Simulation summary

Compound  Space group  Case  expt.  Theory  Remark  Top optical phonon [cm-1]
RbBrF6  R-3m  -  RbBrF6 (R-3): highest zone-centre phonon 564 cm⁻¹ (powder, Raman spectroscopy at room temperature)  PBEsol  without LO-TO splitting  556
ZnTeO4  P2/c  +3.6% biaxial strain in the (010) plane  -  PBEsol  without LO-TO splitting  713
HfAu  P4/nmm  -  -  PET-OMAD-S (machine-learned potential)  without LO-TO splitting  152
Y2CN2O2  P63/mmc, hexagonal  -  -  r2SCAN  without LO-TO splitting  2257